Crystal & Space group & System & lab value & Theory & Remark & Result \\
\hline
CsTiO6Cl & P312 & - & - & LDA & - & effective mass of electrons 0.77 m₀ \\
Cu2SnTe3 & Imm2 & under biaxial strain of +1.6% in the (001) plane & - & GGA-PBEsol & - & density of states within about 0.2 eV of the Fermi energy 0.152 states/eV per atom; strain energy Es 2.621 meV per atom; direction-averaged in-plane stress σip (positive for tension) 0.922 GPa \\
Ta5NbC3 & Cm & - & - & LDA & - & density of states within about 0.4 eV of the Fermi energy 0.412 states/eV per atom \\
quaternary Heusler CrFeCoGa & F-43m & - & - & GGA-PBEsol & without LO-TO splitting & ω_max(Γ) 265 1/cm \\
Ba2NF & R-3m & - & - & evGW0@r2SCAN & - & theoretical minimum direct energy gap 2.033 eV \\
Al2B4AsP3Sb2 & Cm & - & - & r²SCAN & doubtful & effective mass of electrons 0.46 m₀ \\
MgCu2SnTe4 & I-4 & - & - & GGA-PBEsol & - & enthalpy of formation -0.3 eV per atom \\
ScGaAl2O6 & R3m & - & - & r²SCAN & - & hole conductivity effective mass (directional harmonic mean) 0.961 m₀ \\
CsKSeS & P3m1 & - & - & SCAN & doubtful & hole conductivity effective mass (directional harmonic mean) 2.880 m₀ \\
RuAl7 & Pmmm & - & - & r²SCAN & - & V/N 15 A^3/atom \\
defect chalcopyrite zinc aluminum telluride & - & - & - & GGA-PBEsol & without LO-TO splitting & ω_max(Γ) 324 1/cm \\
FeSc3N & Pm-3m & - & - & GGA-PBEsol & - & density of states within about 0.2 eV of the Fermi energy 0.977 states/eV per atom; spin polarization near the Fermi level -25.60 %; isotropic shear modulus μ (Hill approximation) 64.84 GPa; Young's modulus (Voigt–Reuss–Hill average) 162.8 GPa; elastic stiffness c11 190.9 GPa; elastic stiffness c12 70.86 GPa \\
Ta6O & C2/m & under biaxial strain of -2.4% in the (001) plane & - & GGA-PBEsol & - & minimum optical phonon frequency ω_min at the Γ point (imaginary modes negative) 87.55 1/cm \\
nickel digermanide (NiGe2) & Pnnm & - & - & HSE & - & K0 123 GPa \\
CrNi2 & Cmcm & - & - & r²SCAN & - & ρ_calc 8.856 g/cm³; mean nearest-neighbour (NN) spacing 2.441 Å; a 7.360 Å; lattice parameter b 4.315 Å; c lattice constant 4.000 Å; ⟨dNN⟩ (Cr site, 12-fold coordination) 2.470 Å \\
rhodium (Rh) & P63/mmc & - & Rh (Fm-3m): volume 13.75 Å³/atom (diffraction) & TM & - & V/N 14 A^3/atom \\
CsBe2Cl5 & C2 & - & - & r²SCAN & - & enthalpy of formation -1.9 eV per atom \\
TiAuZn2 & P4/mmm & - & - & SevenNet-0 (machine-learned potential) & without LO-TO splitting & ω_max(Γ) 202 1/cm \\
lithium metaborate (LiBO2) & C2/c & - & LiBO2 (P21/c): optical gap 7.56 eV (vacuum-UV transmission cutoff) & PBEsol0 & - & theoretical minimum direct energy gap 8.447 eV \\
MnPtCu2 & I4/mmm & - & - & vdW-DF-cx & - & density of states within about 0.2 eV of the Fermi energy 0.421 states/eV per atom; ⟨vF⟩ 5.804 10⁵ m/s; spin polarization near the Fermi level -16.19 %; largest single-site spin moment (m_max) 3.655 μB \\
Cs2PtCl2Br2 & Pmm2 & -3% biaxial strain in the (001) plane & - & vdW-DF3-opt2 & - & strain energy Es 6.328 meV per atom; direction-averaged in-plane stress σip (positive for tension) -0.878 GPa \\
MgHgZn2S4 & R3m & -1.2% biaxial strain in the (0001) plane & - & r²SCAN & - & theoretical minimum direct energy gap 1.335 eV \\
La2AuCu & Fm-3m & - & - & HSE & - & minimum optical phonon frequency ω_min at the Γ point (imaginary modes negative) 49.72 1/cm \\
TiZrTa2N4 & Pmm2 & - & - & HSE & - & density of states within about 0.2 eV of the Fermi energy 0.244 states/eV per atom \\
beta-SrHN & - & - & - & r2SCAN+D3(BJ) & - & enthalpy of formation -0.9 eV per atom \\
AgCu5 & P4/mmm & external pressure of 5 GPa & - & PET-MAD-S 1.6 (machine-learned potential) & - & minimum optical phonon frequency ω_min at the Γ point (imaginary modes negative) 88.42 1/cm \\
MoZr2N & Immm & - & - & r²SCAN & - & enthalpy of formation -0.7 eV per atom \\
NbTi2AlB & P4/mmm & on the lattice of HfTi2AlB & - & r2SCAN+SOC & - & density of states within about 0.2 eV of the Fermi energy 0.621 states/eV per atom \\
NbRhSi & F-43m & on the lattice of NbRhGe & - & HSE & - & theoretical band-gap energy 1.2 eV \\
ZrHf2O6 & Cm & - & - & r2SCAN+D3(BJ)-ATM & - & theoretical minimum direct energy gap 4.668 eV \\
Si4GeC3 & P-43m & - & - & r2SCAN+D3(BJ) & - & V/N 13 A^3/atom \\
LaRhGa3 & I4mm & - & - & r2SCAN+rVV10+SOC & - & enthalpy of formation -0.8 eV per atom \\